[PBEsol] MoSi2-type Ti2Pd (space group I4/mmm, #139): energy of formation = -0.47 eV per atom
[PBEsol] Co4Ni3PtB4 (space group Amm2): energy of formation = -0.27 eV per atom
[PBEsol] HfSiO4 (space group I41/amd, #141) (remark: doubtful: it includes the strain energy of another functional's geometry): energy of formation = -3.31 eV per atom [lab value: formation enthalpy = -2050 kJ/mol (powder, 298 K, drop solution calorimetry)]
[r²SCAN+D3(BJ)] YZrCl2 (space group R3m, #160): energy of formation = -1.62 eV per atom
[PBE+D3] rhombohedral Sb2Se3: energy of formation = -0.26 eV per atom [lab value: Sb2Se3 (phase not stated): formation enthalpy = -133 kJ/mol (298.15 K, derived from enthalpy of mixing at 935 K, liquid mixing calorimetry)]
[PBE] GaAlB3N5 (space group R3m, #160) (remark: doubtful: it includes the strain energy of another functional's geometry): energy of formation = -0.71 eV per atom
[PBEsol] Li4SnGe3N4O4 (space group P1, #1): energy of formation = -1.21 eV per atom
[PBE+D3(BJ)] WSSe (space group P-3m1, #164), 2D slab, 1 monolayer: energy of formation = -0.63 eV per atom
[PBEsol] MgCd2HgTe4 (space group Cm, #8): energy of formation = -0.41 eV per atom
[PET-MAD-S 1.6 (machine-learned potential)] Li2GeSe2S (space group Cc, #9): energy of formation = -0.94 eV per atom
[PBEsol] RuNiGeSi (space group Pm, #6) (remark: doubtful: it includes the strain energy of another functional's geometry): energy of formation = -0.48 eV per atom
[PET-OMat-S (machine-learned potential)] NiSnAs2 (space group R3m): energy of formation = -0.02 eV per atom
[PET-MAD-S 1.6 (machine-learned potential)] HfZrS3Te (space group Cm, #8) (remark: doubtful: it includes the strain energy of another functional's geometry): energy of formation = -1.62 eV per atom
[LDA] TaS2 (space group R-3m, #166) (remark: doubtful: it includes the strain energy of another functional's geometry): energy of formation = -1.20 eV per atom [lab value: TaS2 (phase not stated): formation enthalpy = -354 kJ/mol (298.15 K)]
[optB88-vdW] Au2AgSn (space group Cmcm, #63) (remark: doubtful: it includes the strain energy of another functional's geometry): energy of formation = 0.05 eV per atom
[SevenNet-l3i5 (machine-learned potential)] Hf3Co2Si3 (space group Cmcm, #63): energy of formation = -0.87 eV per atom